Relaxed structures from a DFT study of interstitial Ru in AlP (F-43m)

They can include metastable forms and reference structures, such as a clean host or a free molecule. Learned potentials proposed many of the starting structures, and made any amorphous part.

A periodic cell (Al64P64Ru, charge -2), relaxed in r2SCAN:
129
Lattice="-10.9567 0 10.9567 0 10.9567 10.9567 -10.9567 10.9567 0" pbc="T T T"
Al -0.016 0.017 0.016
Al -5.466 5.468 0.013
Al -2.74 0.007 2.739
Al -5.485 2.746 2.739
P -4.108 4.119 4.105
P -6.85 6.855 4.103
P -9.588 9.593 4.103
P -12.324 12.335 4.111
Al -5.464 0.016 5.463
Al -2.74 2.746 5.482
Al -5.478 5.486 5.478
Al -0.013 5.467 5.465
Al -8.219 8.223 5.473
Al -10.955 10.962 5.48
P -6.847 4.112 6.846
P -9.588 6.852 6.847
P -4.103 6.855 6.849
P -12.332 9.593 6.846
P -6.848 9.593 6.848
P -15.058 12.339 6.842
P -9.587 12.341 6.848
P -12.335 15.063 6.846
Al -8.217 5.478 8.217
Al -10.962 8.223 8.216
Al -5.473 8.223 8.218
Al -13.713 10.955 8.223
Al -8.218 10.968 8.217
Al -16.44 13.685 8.222
Al -10.95 13.718 8.227
Al -13.679 16.446 8.226
P -9.588 4.111 9.587
P -12.332 6.854 9.585
P -6.847 6.852 9.587
P -15.085 9.585 9.574
P -9.587 9.593 9.586
P -4.103 9.593 9.588
P -17.812 12.317 9.578
P -12.328 12.332 9.585
P -6.849 12.341 9.585
P -15.065 15.069 9.586
P -9.577 15.093 9.575
P -12.309 17.821 9.579
Al -13.713 8.231 10.947
Al -16.448 10.949 10.945
Al -8.228 13.719 10.948
Al -10.945 16.452 10.944
Al -13.696 2.746 10.951
Al -10.958 5.485 10.956
Al -8.216 8.223 10.961
Al -10.961 10.965 10.96
Al -5.48 10.963 10.953
Al -19.169 13.684 10.95
Al -13.695 13.7 10.961
Al -16.431 16.434 10.961
Al -13.679 19.172 10.951
P -12.33 4.119 12.327
P -15.06 6.853 12.331
P -9.586 6.854 12.33
P -17.816 9.585 12.308
P -12.328 9.592 12.327
P -6.847 9.593 12.33
P -20.549 12.34 12.334
P -15.071 12.327 12.32
P -9.586 12.332 12.326
P -4.112 12.336 12.323
P -17.806 15.069 12.326
P -12.321 15.078 12.32
P -6.848 15.064 12.334
P -15.065 17.812 12.326
P -9.581 17.821 12.309
P -12.338 20.554 12.336
Al -10.953 2.746 13.695
Al -13.696 5.496 13.695
Al -16.443 8.231 13.679
Al -10.949 8.231 13.711
Al -19.168 10.956 13.679
Al -13.695 10.967 13.696
Al -8.223 10.955 13.711
Al -16.43 13.7 13.696
Al -10.961 13.701 13.694
Al -19.166 16.446 13.711
Al -13.696 16.436 13.695
Al -8.227 16.447 13.679
Al -16.44 19.172 13.711
Al -10.952 19.172 13.679
P -12.332 6.853 15.059
P -15.064 9.593 15.064
P -9.577 9.586 15.082
P -17.807 12.332 15.064
P -12.32 12.328 15.071
P -6.844 12.339 15.058
P -20.546 15.063 15.056
P -15.071 15.077 15.07
P -9.586 15.069 15.065
P -17.811 17.82 15.081
P -12.327 17.812 15.065
P -15.056 20.554 15.055
Al -13.678 8.231 16.443
Al -10.945 10.949 16.448
Al -16.431 10.965 16.431
Al -19.165 13.718 16.441
Al -13.697 13.701 16.43
Al -8.223 13.684 16.441
Al -10.961 16.435 16.431
Al -16.447 16.451 16.446
Al -13.713 19.172 16.439
Al -19.171 19.179 16.507
P -20.617 17.758 17.726
P -17.746 20.628 17.736
P -12.308 9.584 17.817
P -15.065 12.332 17.806
P -9.579 12.317 17.812
P -17.817 15.093 17.815
P -12.327 15.069 17.805
P -15.085 17.821 17.811
Al -13.679 10.956 19.168
Al -16.442 13.719 19.163
Al -10.951 13.684 19.169
Al -13.713 16.447 19.164
Al -19.176 16.528 19.173
Al -21.834 19.179 19.179
Ru -19.179 19.169 19.178
Al -16.514 19.18 19.169
Al -19.174 21.849 19.175
P -12.334 12.339 20.549
P -15.058 15.064 20.544
P -17.733 17.756 20.617
P -20.608 20.633 20.608
Al -19.18 19.18 21.837

A periodic cell (Al64P64Ru, charge -1, net moment 1 μB), relaxed in r2SCAN with forces of up to 0.12 eV/Å left:
129
Lattice="-10.9567 0 10.9567 0 10.9567 10.9567 -10.9567 10.9567 0" pbc="T T T"
Al -0.032 0.056 0.03
Al -5.472 5.462 0.015
Al -2.742 0.008 2.74
Al -5.483 2.746 2.737
P -4.109 4.114 4.106
P -6.849 6.849 4.107
P -9.585 9.589 4.104
P -12.324 12.332 4.112
Al -5.459 0.049 5.455
Al -2.739 2.746 5.48
Al -5.48 5.479 5.48
Al -0.013 5.462 5.467
Al -8.217 8.218 5.476
Al -10.957 10.954 5.478
P -6.849 4.106 6.849
P -9.588 6.849 6.847
P -4.106 6.849 6.849
P -12.331 9.589 6.849
P -6.848 9.589 6.848
P -9.59 12.329 6.846
P -12.334 15.062 6.848
P -15.055 12.342 6.85
Al -8.218 5.477 8.218
Al -10.96 8.218 8.218
Al -5.476 8.218 8.218
Al -13.709 10.95 8.222
Al -8.218 10.96 8.217
Al -16.44 13.69 8.225
Al -10.96 13.699 8.221
Al -13.686 16.441 8.224
Al -8.227 16.414 8.219
P -9.586 4.107 9.586
P -12.33 6.849 9.586
P -6.848 6.849 9.588
P -15.075 9.586 9.592
P -9.588 9.589 9.587
P -4.104 9.589 9.585
P -17.812 12.309 9.577
P -12.332 12.323 9.586
P -6.848 12.33 9.588
P -15.065 15.069 9.591
P -9.6 15.06 9.596
P -12.311 17.815 9.575
Al -19.166 13.689 10.95
Al -13.682 19.173 10.949
Al -13.701 2.748 10.953
Al -10.956 5.478 10.955
Al -13.704 8.219 10.955
Al -8.218 8.218 10.959
Al -16.441 10.955 10.953
Al -10.961 10.958 10.959
Al -5.479 10.955 10.956
Al -13.694 13.698 10.961
Al -8.224 13.699 10.957
Al -16.43 16.438 10.962
Al -10.952 16.448 10.952
P -12.329 4.115 12.327
P -15.065 6.846 12.329
P -9.588 6.848 12.328
P -17.804 9.579 12.311
P -12.328 9.587 12.327
P -6.85 9.589 12.33
P -20.539 12.344 12.339
P -15.067 12.328 12.326
P -9.589 12.323 12.33
P -4.114 12.334 12.323
P -17.802 15.068 12.326
P -12.324 15.075 12.324
P -6.853 15.062 12.333
P -15.061 17.814 12.328
P -9.575 17.816 12.311
P -12.333 20.554 12.332
Al -10.956 2.747 13.699
Al -13.697 5.486 13.696
Al -16.438 8.221 13.689
Al -10.956 8.219 13.702
Al -19.168 10.947 13.681
Al -8.224 10.95 13.708
Al -13.696 10.96 13.696
Al -16.431 13.699 13.698
Al -10.961 13.698 13.695
Al -19.168 16.44 13.704
Al -13.697 16.435 13.697
Al -8.225 16.441 13.688
Al -16.44 19.174 13.707
Al -10.949 19.173 13.682
P -12.33 6.846 15.063
P -15.064 9.587 15.066
P -9.593 9.585 15.073
P -17.805 12.322 15.059
P -12.326 12.328 15.068
P -6.854 12.344 15.054
P -20.543 15.063 15.061
P -15.07 15.076 15.071
P -9.592 15.068 15.067
P -17.812 17.813 15.074
P -12.329 17.814 15.061
P -15.064 20.555 15.063
Al -13.687 8.22 16.439
Al -16.432 10.958 16.432
Al -10.951 10.954 16.442
Al -19.17 13.698 16.433
Al -13.698 13.698 16.431
Al -8.226 13.689 16.442
Al -16.442 16.449 16.443
Al -10.963 16.438 16.43
Al -13.709 19.174 16.44
Al -19.181 19.191 16.466
P -17.73 20.595 17.718
P -12.308 9.578 17.806
P -15.06 12.323 17.805
P -9.576 12.306 17.816
P -17.8 15.06 17.797
P -12.327 15.068 17.802
P -20.567 17.727 17.757
P -15.077 17.817 17.815
Al -13.681 10.946 19.167
Al -16.435 13.699 19.168
Al -10.95 13.689 19.166
Al -13.707 16.441 19.168
Al -21.857 19.189 19.177
Ru -19.173 19.204 19.185
Al -16.474 19.2 19.18
Al -19.174 21.847 19.181
P -12.341 12.345 20.538
P -15.065 15.065 20.543
P -17.768 17.722 20.563
P -20.63 20.613 20.629
Al -19.178 19.196 21.861

A periodic cell (Al64P64Ru, charge +1, net moment 1 μB), relaxed in r2SCAN:
129
Lattice="-10.9567 0 10.9567 0 10.9567 10.9567 -10.9567 10.9567 0" pbc="T T T"
Al -2.736 2.731 0.008
Al -2.736 0.017 2.733
Al -0.003 2.731 2.731
Al -5.472 2.763 2.735
Al -8.215 5.49 2.739
Al -10.964 8.224 2.739
Al -5.479 8.213 2.739
Al -8.225 10.941 2.734
P -4.105 4.124 4.114
P -6.847 6.853 4.111
P -9.591 9.579 4.111
P -12.326 12.332 4.111
Al -5.47 0.047 5.47
Al -8.219 2.763 5.477
Al -2.726 2.759 5.475
Al -10.97 5.489 5.482
Al -5.475 5.49 5.483
Al -8.22 8.214 5.482
Al -10.969 10.943 5.472
Al -5.475 10.94 5.478
Al -8.227 13.656 5.469
P -6.847 4.123 6.848
P -9.598 6.853 6.849
P -4.097 6.853 6.848
P -12.353 9.573 6.841
P -6.848 9.582 6.849
P -12.299 15.089 6.843
P -9.597 12.307 6.85
P -15.056 12.353 6.853
Al -8.225 0.048 8.225
Al -10.969 2.76 8.22
Al -5.476 2.762 8.219
Al -8.219 5.489 8.214
Al -2.724 5.489 8.214
Al -10.973 8.212 8.214
Al -5.475 8.214 8.215
Al -8.221 10.94 8.219
Al -2.725 10.943 8.225
Al -13.682 10.981 8.205
Al -10.97 13.677 8.205
Al -5.468 13.654 8.228
Al -16.388 8.354 8.281
Al -8.265 16.301 8.282
P -9.59 4.124 9.583
P -12.35 6.841 9.576
P -6.848 6.853 9.586
P -15.029 9.641 9.629
P -9.594 9.573 9.585
P -4.103 9.579 9.585
P -12.326 12.33 9.593
P -6.851 12.305 9.594
P -17.801 12.354 9.595
P -9.622 15.013 9.631
P -15.059 15.086 9.586
P -12.302 17.815 9.577
Al -10.96 0.017 10.964
Al -8.224 2.762 10.962
Al -10.962 5.479 10.955
Al -5.481 5.488 10.957
Al -13.687 8.21 10.969
Al -8.217 8.213 10.958
Al -10.954 10.949 10.951
Al -5.469 10.942 10.961
Al -16.45 10.983 10.976
Al -13.7 13.707 10.951
Al -8.2 13.674 10.977
Al -10.964 16.444 10.969
Al -13.687 19.179 10.957
P -12.327 4.11 12.326
P -15.071 6.845 12.318
P -9.581 6.844 12.336
P -17.806 9.575 12.313
P -12.327 9.588 12.327
P -6.844 9.575 12.338
P -20.535 12.331 12.325
P -15.056 12.33 12.327
P -9.596 12.33 12.325
P -4.118 12.332 12.328
P -17.807 15.087 12.341
P -12.325 15.067 12.326
P -6.846 15.087 12.313
P -15.071 17.812 12.335
P -9.581 17.813 12.317
P -12.327 20.555 12.327
Al -13.69 5.479 13.698
Al -10.965 8.209 13.684
Al -13.699 10.95 13.702
Al -8.201 10.983 13.675
Al -16.452 13.674 13.676
Al -10.952 13.707 13.702
Al -19.183 16.433 13.727
Al -13.687 16.443 13.683
Al -16.424 19.186 13.723
P -9.622 9.642 15.022
P -15.029 15.013 15.023
P -12.304 6.842 15.076
P -15.059 9.574 15.068
P -17.802 12.306 15.058
P -12.326 12.329 15.06
P -6.851 12.353 15.058
P -20.535 15.041 15.065
P -9.592 15.087 15.067
P -17.799 17.809 15.134
P -12.349 17.814 15.075
P -15.076 20.577 15.065
Al -13.68 8.213 16.439
Al -8.265 8.354 16.372
Al -10.97 10.979 16.448
Al -13.682 13.677 16.449
Al -16.387 16.301 16.37
Al -21.861 16.43 16.425
Al -13.746 19.188 16.422
P -12.3 9.572 17.811
P -15.055 12.306 17.803
P -9.596 12.353 17.799
P -17.804 15.013 17.805
P -12.353 15.089 17.809
P -20.447 17.806 17.813
Ru -17.806 17.816 17.804
P -15.164 17.808 17.796
P -17.805 20.602 17.804
Al -13.749 16.431 19.183
Al -21.862 19.189 19.187
P -12.325 12.333 20.542
P -15.075 15.042 20.544
P -17.81 17.807 20.476
P -20.533 20.578 20.544
Al -16.426 16.432 21.884
Al -19.184 19.187 21.885

A periodic cell (Al27P27Ru, net moment 2 μB), relaxed in r2SCAN:
55
Lattice="-8.2175 0 8.2175 0 8.2175 8.2175 -8.2175 8.2175 0" pbc="T T T"
Al -2.714 2.714 0.002
Al -5.459 2.717 2.74
Ru -8.239 8.27 2.679
Al -8.199 10.898 2.733
Al -10.942 8.22 2.768
P -4.116 4.125 4.098
P -6.834 6.848 4.11
P -9.645 9.62 4.211
Al -2.769 2.792 5.503
Al -5.458 5.491 5.479
Al -8.239 8.228 5.515
Al -5.462 10.934 5.474
P -6.838 4.124 6.817
P -4.104 6.86 6.836
P -12.311 9.576 6.837
P -9.579 6.818 6.854
P -6.831 9.58 6.855
P -9.571 12.331 6.855
Al -5.435 2.789 8.158
Al -8.204 5.453 8.224
Al -2.758 5.475 8.178
Al -16.385 8.219 8.216
Al -10.944 8.202 8.211
Al -5.465 8.21 8.227
Al -8.21 10.941 8.218
P -14.932 9.629 9.516
P -9.559 4.071 9.596
P -12.299 6.82 9.581
P -6.829 6.827 9.584
P -9.572 9.566 9.583
P -4.084 9.572 9.594
P -12.301 12.329 9.576
P -6.821 12.301 9.58
P -9.592 14.99 9.553
Al -13.636 8.232 10.919
Al -10.94 10.94 10.941
Al -8.212 13.631 10.945
Al -10.927 5.456 10.951
Al -8.197 8.195 10.952
Al -13.686 13.666 10.957
P -9.566 6.831 12.324
P -12.293 9.577 12.33
P -6.825 9.564 12.323
P -15.059 12.289 12.319
P -9.576 12.295 12.332
P -12.309 15.038 12.323
Al -10.923 8.207 13.695
Al -8.193 10.931 13.691
Al -16.412 13.675 13.691
Al -10.943 13.669 13.696
Al -13.675 16.409 13.694
P -9.555 9.573 15.071
P -12.307 12.299 15.064
P -15.042 15.042 15.067
Al -13.672 13.671 16.43

A periodic cell (Al27P27Ru, net moment 2 μB), relaxed in r2SCAN:
55
Lattice="-8.2175 0 8.2175 0 8.2175 8.2175 -8.2175 8.2175 0" pbc="T T T"
Al -5.458 2.751 2.749
Al -8.201 5.472 2.733
Ru -2.626 2.662 2.897
P -4.189 4.214 4.127
P -6.846 6.864 4.098
P -9.528 9.511 4.144
Al -8.195 2.736 5.471
Al -2.79 2.804 5.479
Al -5.508 5.532 5.516
Al -13.679 8.213 5.468
Al -8.172 8.192 5.518
P -9.593 6.861 6.835
P -12.324 9.6 6.834
P -6.846 9.611 6.836
P -9.587 12.341 6.832
P -6.843 4.114 6.855
P -4.102 6.874 6.857
Al -13.681 5.474 8.21
Al -8.195 5.525 8.187
Al -2.733 5.481 8.207
Al -10.954 8.232 8.209
Al -5.5 8.234 8.191
Al -13.685 10.962 8.215
Al -8.219 10.972 8.207
P -9.577 4.176 9.501
P -4.111 9.574 9.527
P -12.322 6.861 9.573
P -6.838 6.868 9.58
P -15.064 9.597 9.573
P -9.575 9.596 9.578
P -12.313 12.334 9.58
P -6.833 12.325 9.576
P -9.568 15.054 9.571
Al -8.208 2.79 10.899
Al -5.473 5.479 10.941
Al -13.691 8.227 10.946
Al -2.753 8.174 10.915
Al -10.945 10.958 10.949
Al -10.954 5.489 10.956
Al -8.208 8.227 10.953
P -9.579 6.852 12.315
P -12.318 9.593 12.317
P -6.821 9.59 12.317
P -15.068 12.34 12.305
P -9.567 12.322 12.319
P -12.321 15.056 12.313
Al -8.211 5.485 13.685
Al -10.948 8.221 13.686
Al -13.695 10.966 13.671
Al -10.942 13.691 13.677
P -12.324 12.334 15.039
P -9.566 9.584 15.055
P -15.047 15.064 15.056
Al -10.937 10.96 16.394
Al -16.419 16.428 16.424

A periodic cell (Al27P27Ru, charge +2), relaxed in HSE06:
55
Lattice="-8.2175 0 8.2175 0 8.2175 8.2175 -8.2175 8.2175 0" pbc="T T T"
Al -2.756 5.456 2.737
Al -5.509 8.214 2.711
Al -8.216 10.924 2.717
P -4.12 4.094 4.1
P -6.855 6.829 4.096
P -9.601 9.577 4.101
Al -8.229 8.196 5.437
Al -2.756 2.727 5.464
Al -5.483 5.456 5.463
Al -2.732 8.213 5.488
Al -8.216 13.701 5.493
Al -10.871 5.558 5.568
Al -5.589 10.836 5.572
P -6.853 4.089 6.832
P -4.116 6.828 6.834
P -12.337 9.576 6.836
P -9.6 12.31 6.836
P -9.545 6.876 6.893
P -6.907 9.514 6.89
Al -8.228 5.415 8.21
Al -11.002 8.196 8.208
Al -5.452 8.196 8.211
Al -0.012 8.207 8.208
Al -13.721 10.924 8.22
Al -2.736 10.924 8.198
Al -8.228 10.964 8.21
Al -10.944 13.701 8.22
Al -5.513 13.702 8.197
P -6.911 6.877 9.525
P -9.548 9.514 9.53
P -9.604 4.089 9.585
P -12.342 6.829 9.583
P -15.083 9.571 9.571
P -4.119 9.577 9.583
P -6.856 12.311 9.582
P -9.592 15.066 9.57
P -12.322 12.306 9.651
Al -10.867 10.836 10.847
Al -5.585 5.558 10.852
Al -8.241 13.702 10.924
Al -10.95 16.409 10.931
Al -8.226 8.196 10.984
Al -5.483 10.944 10.954
P -9.603 6.829 12.321
P -12.338 9.649 12.317
P -6.855 9.577 12.318
P -15.002 12.306 12.333
Ru -12.339 12.324 12.315
P -9.673 12.309 12.304
P -12.335 14.98 12.32
Al -8.24 10.925 13.701
Al -13.724 16.409 13.705
P -12.351 12.309 14.983
P -9.593 9.572 15.062
P -15.084 15.066 15.064

A periodic cell (Al27P27Ru, charge +1, net moment 1 μB), relaxed in HSE06:
55
Lattice="-8.2175 0 8.2175 0 8.2175 8.2175 -8.2175 8.2175 0" pbc="T T T"
Al -2.736 0.034 2.72
Al -2.739 5.444 2.732
Al -5.502 8.15 2.72
P -4.119 4.095 4.101
P -6.885 6.8 4.096
P -9.574 9.606 4.099
Al -8.23 8.197 5.441
Al -5.503 0.034 5.481
Al -2.741 2.738 5.469
Al -5.5 5.444 5.469
Al -10.93 5.593 5.529
Al -2.736 8.149 5.481
Al -5.529 10.799 5.535
P -6.872 4.076 6.835
P -4.123 6.799 6.85
P -12.333 9.606 6.849
P -9.585 12.323 6.839
P -9.56 6.873 6.88
P -6.893 9.52 6.88
Al -8.228 5.43 8.209
Al -11.001 8.197 8.207
Al -5.453 8.197 8.212
Al -0.011 8.208 8.209
Al -13.716 10.941 8.236
Al -8.228 10.955 8.21
Al -10.951 13.681 8.236
Al -5.505 13.682 8.182
P -6.897 6.874 9.537
P -9.562 9.52 9.54
P -9.585 4.076 9.583
P -12.333 6.8 9.568
P -15.062 9.552 9.583
P -4.124 9.606 9.569
P -12.326 12.309 9.645
P -6.872 12.324 9.578
P -9.609 15.081 9.577
Al -5.528 5.593 10.889
Al -10.927 10.8 10.885
Al -16.389 10.941 10.943
Al -5.498 10.957 10.95
Al -8.283 13.684 10.931
Al -8.226 8.197 10.979
P -9.572 6.799 12.323
P -12.337 9.508 12.318
P -6.883 9.607 12.319
P -14.969 12.305 12.336
Ru -12.34 12.326 12.316
P -9.706 12.309 12.299
P -12.338 15.118 12.316
Al -8.285 10.943 13.692
Al -16.391 13.682 13.704
P -12.349 12.309 14.99
P -9.613 9.553 15.052
P -15.066 15.081 15.057
Al -10.958 10.942 16.4

A periodic cell (Al27P27Ru, net moment 2 μB), relaxed in HSE06 with forces of up to 0.11 eV/Å left:
55
Lattice="-8.2175 0 8.2175 0 8.2175 8.2175 -8.2175 8.2175 0" pbc="T T T"
Al 0 -0.001 0.001
Al -2.742 5.475 2.745
Al -5.476 8.222 2.745
P -4.11 4.104 4.112
P -6.847 6.842 4.1
P -9.587 9.591 4.101
Al -10.895 5.538 5.544
Al -5.475 5.477 5.479
Al -8.217 8.212 5.455
Al -10.955 10.949 5.481
Al -5.537 10.891 5.542
P -6.84 4.097 6.839
P -4.097 6.844 6.848
P -12.336 9.591 6.849
P -9.59 12.331 6.847
P -9.548 6.878 6.889
P -6.88 9.549 6.884
Al -8.217 5.438 8.22
Al -10.982 8.211 8.22
Al -5.451 8.211 8.222
Al -13.694 10.956 8.232
Al -8.216 10.976 8.22
Al -10.954 13.691 8.232
Al -5.48 13.69 8.209
P -9.595 4.097 9.6
P -12.337 6.843 9.592
P -6.888 6.88 9.551
P -9.554 9.55 9.556
P -15.065 9.584 9.59
P -4.097 9.59 9.591
P -12.326 12.331 9.593
P -6.846 12.333 9.594
P -9.587 15.073 9.588
Al -5.539 5.538 10.895
Al -10.898 10.891 10.899
Al -8.216 8.213 10.987
Al -5.478 10.95 10.957
Al -16.419 10.957 10.964
Al -8.233 13.691 10.958
Al -10.96 16.422 10.964
P -9.588 6.84 12.338
P -12.327 9.592 12.328
P -6.846 9.593 12.339
P -15.057 12.333 12.328
Ru -12.329 12.346 12.326
P -9.595 12.331 12.328
P -12.328 15.061 12.329
Al -10.959 8.221 13.693
Al -8.233 10.956 13.695
Al -16.421 13.689 13.701
Al -13.692 16.424 13.695
P -9.591 9.585 15.067
P -12.328 12.332 15.063
P -15.065 15.071 15.068
Al -10.96 10.959 16.426

A periodic cell (Al27P27Ru, charge -1, net moment 1 μB), relaxed in HSE06 with forces of up to 0.17 eV/Å left:
55
Lattice="-8.2175 0 8.2175 0 8.2175 8.2175 -8.2175 8.2175 0" pbc="T T T"
Al -0.028 0.044 0.028
Al -2.722 0.041 2.721
Al -2.734 5.47 2.74
Al -5.472 8.207 2.734
Al -8.223 10.947 2.739
P -4.11 4.105 4.113
P -6.847 6.846 4.111
P -9.58 9.593 4.118
Al -5.48 5.471 5.484
Al -8.225 8.206 5.486
Al -2.732 8.207 5.475
Al -5.485 10.936 5.478
Al -10.952 10.953 5.491
P -12.333 9.573 6.841
P -9.574 12.338 6.844
P -6.849 4.101 6.852
P -9.596 6.842 6.855
P -4.109 6.846 6.851
P -6.859 9.576 6.858
Al -8.223 5.47 8.223
Al -10.96 8.213 8.22
Al -5.487 8.207 8.226
Al -13.686 10.949 8.224
Al -2.743 10.949 8.225
Al -8.216 10.96 8.22
Al -10.951 13.691 8.223
P -9.589 4.096 9.588
P -12.322 6.837 9.584
P -6.856 6.841 9.594
P -15.061 9.594 9.599
P -9.586 9.589 9.592
P -4.119 9.594 9.581
P -12.33 12.336 9.599
P -6.842 12.338 9.579
P -9.59 15.071 9.593
Al -8.215 8.212 10.966
Al -10.959 10.958 10.962
Al -5.489 10.951 10.959
Al -13.698 13.709 10.992
Al -8.222 13.69 10.957
P -12.265 15.128 12.249
P -9.579 6.836 12.329
P -12.32 9.575 12.321
P -6.838 9.571 12.342
P -15.091 12.266 12.292
P -9.6 12.338 12.336
Al -8.222 10.951 13.689
Al -16.387 13.711 13.703
Ru -13.698 13.724 13.709
Al -10.999 13.72 13.697
Al -13.695 16.373 13.705
P -9.601 9.598 15.063
P -12.306 12.263 15.085
P -15.143 15.137 15.145
Al -13.701 13.718 16.396

A periodic cell (Al27P27Ru, charge -2), relaxed in HSE06:
55
Lattice="-8.2175 0 8.2175 0 8.2175 8.2175 -8.2175 8.2175 0" pbc="T T T"
Al -8.229 8.217 0.013
Al -10.949 8.216 2.735
Al -8.222 10.942 2.74
P -4.103 4.102 4.107
P -6.854 6.847 4.112
P -9.587 9.583 4.107
Al -5.476 5.471 5.479
Al -8.221 8.223 5.494
Al -10.948 10.944 5.493
P -9.598 6.836 6.836
P -12.337 9.574 6.843
P -6.837 9.609 6.84
P -9.57 12.336 6.841
P -6.852 4.107 6.853
P -4.108 6.848 6.854
Al -8.229 5.481 8.23
Al -10.962 8.203 8.212
Al -5.489 8.224 8.224
Al -13.692 10.944 8.229
Al -2.738 10.946 8.223
Al -8.215 10.956 8.217
Al -10.951 13.679 8.226
P -9.59 4.092 9.593
P -12.339 6.841 9.579
P -6.837 6.838 9.598
P -15.072 9.581 9.594
P -9.589 9.58 9.592
P -4.102 9.584 9.589
P -12.337 12.334 9.602
P -6.84 12.334 9.574
P -9.589 15.062 9.591
Al -10.949 5.486 10.952
Al -13.686 8.219 10.96
Al -8.21 8.203 10.968
Al -5.487 10.945 10.951
Al -10.962 10.96 10.964
Al -13.69 13.693 11.034
Al -8.224 13.678 10.954
P -9.576 6.838 12.343
P -12.338 9.608 12.339
P -6.84 9.576 12.339
P -15.134 12.293 12.253
P -9.603 12.336 12.34
P -12.28 15.148 12.268
Al -10.956 8.221 13.687
Al -8.228 10.944 13.693
Al -13.698 11.05 13.696
Al -16.353 13.695 13.707
Ru -13.705 13.692 13.704
Al -11.041 13.695 13.691
Al -13.697 16.365 13.701
P -9.593 9.582 15.074
P -12.265 12.291 15.135
P -15.122 15.154 15.126
Al -13.706 13.696 16.359

A periodic cell (Al27P27Ru, charge +4, net moment 2 μB), relaxed in HSE06:
55
Lattice="-8.2175 0 8.2175 0 8.2175 8.2175 -8.2175 8.2175 0" pbc="T T T"
Al -0.109 0.138 0.088
Al -2.683 2.732 0.072
Al -5.481 5.468 0.192
Al -2.65 0.137 2.638
Al -0.073 2.687 2.668
Al -5.468 2.745 2.78
Al -8.187 5.473 2.774
Al -2.758 5.463 2.775
Al -5.481 8.184 2.766
P -4.119 4.112 4.124
P -6.838 6.837 4.119
P -9.573 9.596 4.165
Al -5.486 0.13 5.483
Al -8.188 2.748 5.491
Al -2.771 2.755 5.475
Al -10.773 5.466 5.482
Al -5.48 5.472 5.484
Al -0.185 5.496 5.479
Al -8.191 8.181 5.48
Al -2.774 8.206 5.487
Al -5.468 10.798 5.492
P -6.841 4.109 6.842
P -4.12 6.846 6.838
P -9.566 6.864 6.882
P -12.309 9.579 6.87
P -6.877 9.569 6.866
P -9.606 12.296 6.875
Al -5.487 2.753 8.188
Al -8.189 5.464 8.199
Al -2.774 5.483 8.187
Al -10.948 8.211 8.233
Al -5.472 8.203 8.187
Al -8.225 10.937 8.23
P -9.577 4.155 9.6
P -12.296 6.861 9.617
P -6.878 6.888 9.559
P -15.02 9.594 9.6
P -9.593 9.583 9.58
P -4.151 9.61 9.569
P -12.305 12.293 9.57
P -6.871 12.278 9.623
P -9.588 15.012 9.589
Al -5.485 5.495 10.768
Al -8.238 8.225 10.942
Al -10.949 10.933 10.947
P -9.617 6.887 12.305
P -12.314 9.571 12.299
P -6.87 9.575 12.311
P -9.562 12.28 12.302
P -12.27 14.983 12.31
P -15.021 12.342 12.376
Ru -13.714 13.792 13.674
P -9.618 9.618 15.029
P -12.374 12.327 15.018
P -15.079 14.981 15.131

A periodic cell (Al27P27Ru, charge +4, net moment 4 μB), relaxed in HSE06:
55
Lattice="-8.2175 0 8.2175 0 8.2175 8.2175 -8.2175 8.2175 0" pbc="T T T"
Al -0.093 0.125 0.093
Al -2.679 2.687 0.067
Al -5.469 5.477 0.162
Al -2.65 0.125 2.651
Al -0.064 2.691 2.679
Al -5.469 2.764 2.757
Al -8.191 5.479 2.774
Al -2.76 5.458 2.76
Al -5.485 8.19 2.765
P -4.116 4.109 4.12
P -6.836 6.837 4.121
P -9.575 9.592 4.153
Al -5.483 0.193 5.479
Al -8.205 2.763 5.487
Al -2.757 2.762 5.476
Al -10.8 5.478 5.493
Al -5.48 5.467 5.485
Al -0.16 5.487 5.477
Al -8.195 8.185 5.475
Al -2.76 8.189 5.485
Al -5.477 10.784 5.488
P -6.844 4.104 6.845
P -4.12 6.841 6.838
P -9.571 6.87 6.88
P -12.299 9.596 6.879
P -6.874 9.56 6.876
P -9.597 12.302 6.873
Al -5.484 2.761 8.205
Al -8.2 5.462 8.198
Al -2.772 5.481 8.189
Al -10.943 8.218 8.239
Al -5.475 8.186 8.199
Al -8.225 10.94 8.229
P -9.588 4.134 9.586
P -12.301 6.866 9.611
P -6.883 6.869 9.569
P -15.029 9.593 9.603
P -9.584 9.586 9.59
P -4.149 9.591 9.575
P -12.306 12.303 9.583
P -6.873 12.305 9.601
P -9.59 15.011 9.589
Al -5.485 5.49 10.798
Al -8.232 8.22 10.949
Al -10.95 10.936 10.95
P -9.61 6.864 12.298
P -12.304 9.564 12.307
P -6.877 9.608 12.298
P -9.583 12.303 12.305
P -12.318 15.043 12.325
P -15.045 12.296 12.352
Ru -13.704 13.736 13.69
P -9.603 9.594 15.029
P -12.348 12.306 15.046
P -15.071 15.043 15.077
